{"compound": "CsBaP", "space_group": "F-43m", "method": "SCAN+rVV10", "calculated minimum direct band gap [eV]": 1.150}
{"compound": "Zr3ReAl3Si2", "space_group": "P-62m", "method": "DFT (r2SCAN)", "ρ [g/cm^3]": 6.382, "average nearest-neighbor distance [Å]": 2.658, "a-axis length [Å]": 6.605, "c lattice constant [Å]": 4.111, "Re-site bond length averaged over the 9 nearest neighbours [Å]": 2.660}
{"compound": "MnSbS2Br", "space_group": "C2/m", "system": "biaxially strained by -3% in the (001) plane", "method": "DFT (r2SCAN)", "maximum atom-resolved spin moment [Bohr magnetons]": 4.473, "strain energy per atom [meV/atom]": 12.69, "average of the two in-plane principal stresses (tension taken as positive) [GPa]": -2.956}
{"compound": "C4H11NO2Te", "space_group": "Pmn2_1", "method": "r2SCAN+D3(BJ)", "a-axis length [Å]": 8.088, "cell parameter along the b axis [Å]": 6.920, "ρ [g/cm^3]": 2.259, "average nearest-neighbor distance [Å]": 1.217, "shortest center-to-vertex distance in the H coordination polyhedron [Å]": 1.030, "maximum first-shell bond length around hydrogen [Å]": 1.096}
{"compound": "Ge3Pb5", "space_group": "Fmm2", "method": "hybrid DFT (HSE06)", "calculated Eg [eV]": 0.00}
{"compound": "WOCl2", "space_group": "C2/m", "system": "pressure: 6 GPa", "method": "r2SCAN+rVV10", "a-axis length [Å]": 11.78, "cell parameter along the b axis [Å]": 3.764, "c lattice constant [Å]": 6.331, "ρ [g/cm^3]": 6.662, "average nearest-neighbor distance [Å]": 2.144, "shortest center-to-vertex distance in the W coordination polyhedron [Å]": 1.884, "experiment": "WOCl2 (monoclinic) at ambient pressure: density 5.92 g/cm³"}
{"compound": "VPd3", "space_group": "P6_3/mmc", "method": "DFT (LDA)", "remark": "without LO-TO splitting", "highest Γ-point phonon frequency [cm⁻¹]": 252}
{"compound": "rock-salt PbTe", "space_group": "Fm-3m", "system": "[110]–[001] shear strain: +1.2%", "method": "PET-OMat-S (machine-learned potential)", "strain energy per atom [meV/atom]": 0.158, "shearing stress [GPa]": 0.116}
{"compound": "In5PAs4", "space_group": "Imm2", "method": "MACE-MPA-0 (machine-learned potential)", "remark": "without LO-TO splitting", "highest Γ-point phonon frequency [cm⁻¹]": 303}
{"compound": "CoPtPdCu", "space_group": "P4mm", "system": "parallel spins", "method": "DFT-PBEsol", "V/N [Å^3/atom]": 13.0}
{"compound": "Cd2CoC10N4O8H14Cl4", "space_group": "P-1", "method": "BEEF-vdW", "ΔEf [eV/atom]": -0.61}
{"compound": "NaAuS2", "space_group": "C2/m", "system": "cell parameters taken from NaAuSe2", "method": "hybrid DFT (HSE06)", "remark": "doubtful", "calculated Eg [eV]": 0.28}
{"compound": "gamma-Ni2SiO4", "system": "biaxially strained by +1% in the (001) plane", "method": "r2SCAN+rVV10", "maximum atom-resolved spin moment [Bohr magnetons]": 1.666, "experiment": "unstrained Ni2SiO4 (Pnma): ordered moment 2.03 μB (for Ni, 2 K, neutron powder diffraction)"}
{"compound": "Pb2SnMg2Se5", "space_group": "I4mm", "method": "TPSS", "conduction-band effective mass [m_e]": 0.15}
{"compound": "MgTa2B6", "space_group": "P6/mmm", "method": "PET-OMat-S (machine-learned potential)", "GH [GPa]": 200.6, "E_Hill [GPa]": 472.9, "elastic stiffness constant C11 [GPa]": 551.5, "elastic stiffness constant C12 [GPa]": 80.60, "elastic stiffness constant C13 [GPa]": 142.8, "elastic stiffness constant C33 [GPa]": 386.1}
{"compound": "MnZn12", "space_group": "Im-3", "method": "DFT-PBEsol", "DOS near EF (about ±0.4 eV) [states/eV per atom]": 0.407, "spin polarization near EF [%]": -9.31, "maximum atom-resolved spin moment [Bohr magnetons]": 2.324}
{"compound": "Rb6O2ClBr", "space_group": "Cmmm", "method": "DFT (r2SCAN)", "V/N [Å^3/atom]": 32.0}
{"compound": "Ru2BiO6", "space_group": "P-31m", "system": "+3% (0001) biaxial strain, out-of-plane dimension fixed", "method": "DFT-PBEsol", "strain energy per atom [meV/atom]": 24.96, "average of the two in-plane principal stresses (tension taken as positive) [GPa]": 10.66}
{"compound": "NbW", "space_group": "Cmmm", "method": "DFT-PBEsol", "V/N [Å^3/atom]": 16.4}
{"compound": "Zn4ScAlO7", "space_group": "P63/mmc", "method": "WC", "calculated minimum direct band gap [eV]": 1.822}
{"compound": "A15 V3Si", "space_group": "Pm-3n", "system": "uniaxial strain ∥ [110]: -1%", "method": "DFT (r2SCAN)", "ρ [g/cm^3]": 5.864, "average nearest-neighbor distance [Å]": 2.388, "shortest center-to-vertex distance in the Si coordination polyhedron [Å]": 2.609, "maximum first-shell bond length around silicon [Å]": 2.625, "avg. transverse strain εT [%]": 0.411, "experiment": "unstrained V3Si (Pm-3n): density 5.73 g/cm³"}
{"compound": "Ni2GeSi", "space_group": "P4/nmm", "method": "DFT (LDA)", "remark": "doubtful: it includes the strain energy of another functional's geometry", "ΔEf [eV/atom]": -0.37}
{"compound": "FeMnO3", "space_group": "P2_1/m", "system": "pressure: 12 GPa", "method": "PBEsol+SOC", "magnetic moment per atom [Bohr magnetons per atom]": 1.40}
{"compound": "RuCu5Al4", "space_group": "P3m1", "method": "DFT-PBEsol", "DOS near EF (about ±0.2 eV) [states/eV per atom]": 0.530, "spin polarization near EF [%]": 0.06, "maximum atom-resolved spin moment [Bohr magnetons]": 0.455}